ScRhCuAu (Pmmm); r²SCAN; electron-phonon coupling strength λ 0.073; electronic mean free path ℓ at room temperature 46.15 nm
Cd$_{7}$S$_{4}$Se$_{3}$ (R3m); r²SCAN (remark: without LO-TO splitting); ω$_{max}$(Γ) 291 cm⁻¹
Mg$_{8}$Cu$_{2}$AlZn (P422), -1% [001] uniaxial strain; SevenNet-l3i5 (machine-learned potential); lowest zone-center optical phonon frequency (negative if imaginary) 90.16 cm⁻¹
NiAu$_{2}$F$_{8}$ (C2/m); HSE; theoretical band-gap energy 3.46 eV
CaGeTeSe (P2/m); r²SCAN; mass per unit volume 4.837 g/cm³; average distance from each atom to its closest neighbor 2.983 angstrom; a-axis length 7.364 angstrom; unit cell dimension b 4.249 angstrom; c-axis lattice parameter 7.425 angstrom; conventional-cell β 109.3 °
Mn3Ge (Fm-3m); HISS; magnetization M 3.18 μ_B/atom [experiment: Mn3Ge (D0_22, I4/mmm): saturation moment per atom 0.23 μB (298 K, composition Mn3.4Ge)]
Cs$_{2}$PdS$_{2}$ (Immm); r²SCAN; atomic volume 29.4 Å³ per atom
Sc$_{3}$In$_{2}$GaN$_{6}$ (P3m1); optPBE-vdW; bulk modulus K 132 GPa
B3NP2 (Imm2), +3.6% uniaxial strain along [001], other dimensions held; HSE; theoretical min. direct gap 2.040 eV
NbFeCoSi (F$\bar{4}$3m); r2SCAN+rVV10; density of states within about 0.2 eV of the Fermi energy 0.221 states/eV per atom; ⟨v$_{F}$⟩ 2.792 10⁵ m/s; spin polarization ratio near the Fermi energy 96.58 %; maximum local spin moment 1.251 μB
SrNiSi2 (R-3m); LDA; density of states within about 0.2 eV of the Fermi energy 0.326 states/eV per atom; ⟨v$_{F}$⟩ 6.215 10⁵ m/s; Drude ħω_p (rms average over x, y and z) 4.517 eV; in-plane Drude plasma frequency 4.962 eV; Drude plasma energy ħω_p along the c axis 3.459 eV; ρ$_{0λ}$ averaged over transport directions 17.18 10⁻¹⁶ Ω m²
AlGaSb$_{2}$O$_{8}$ (P2), biaxially strained by -0.5% in the (001) plane; GGA-PBEsol; atomic volume 10.3 Å³ per atom
Li$_{2}$RbPS$_{4}$ (I$\bar{4}$2m); r²SCAN; average high-frequency dielectric constant 3.777; long-wavelength index of refraction (isotropic average) 1.943; signed birefringence (n$_{ε}$ − n$_{ω}$) 0.011
Ga$_{6}$P$_{3}$As$_{2}$Sb (P$\bar{4}$m2); PBEsol+D3 (remark: doubtful: it includes the strain energy of another functional's geometry); E$_{form}$ -0.29 eV/atom
Y$_{2}$Ta$_{2}$GeSi (P4mm); r²SCAN; E$_{form}$ -0.67 eV/atom
CuAgCdSnSSe$_{3}$ (P1); PET-OMAD-S (machine-learned potential); E$_{form}$ -0.33 eV/atom
YZnPO (R-3m); mBEEF; theoretical band-gap energy 1.83 eV
InGaAlAs$_{3}$ (Cc), in the InGaAlP$_{3}$ lattice; r²SCAN (remark: without LO-TO splitting); ω$_{max}$(Γ) 414 cm⁻¹
A15 Nb$_{3}$Ir; vdW-DF2; density of states within about 0.4 eV of the Fermi energy 0.826 states/eV per atom
Cd3Pt4Li (I4/mmm); GGA-PBEsol; lowest zone-center optical phonon frequency (negative if imaginary) 68.62 cm⁻¹
magnesium ditelluride (I4/mcm); GGA-PBEsol; atomic volume 26.8 Å³ per atom [experiment: MgTe2 (Pa-3): volume 28.89 Å³/atom (diffraction)]
ScZrN2 (P4/mmm); HISS; atomic volume 11.5 Å³ per atom
BaCaPI (R3m); WC+SOC; theoretical min. direct gap 1.511 eV
HfZrTi$_{2}$Ni$_{4}$Ge$_{4}$ (Pm), applied [010]–[001] shear of +1.12%; r²SCAN; lowest zone-center optical phonon frequency (negative if imaginary) 112.8 cm⁻¹